Calculated properties

r²SCAN predicts that Li₄IClBr₂ [I4̄] has an atomic volume of 25.6 Å3/atom.
r²SCAN+SOC predicts that TaHf₃N₄ [P6̄m2] has an atomic volume of 11.3 Å3/atom.
PET-OMAD-S (machine-learned potential) gives Sr2CaPbTe4 [P2/m] an atomic volume of 34.3 Å3/atom.
SevenNet-0 (machine-learned potential) gives C49 TiSi₂ an atomic volume of 14.4 Å3/atom. Experiment gives TiSi2 (Fddd) a volume of 14.14 Å³/atom (diffraction).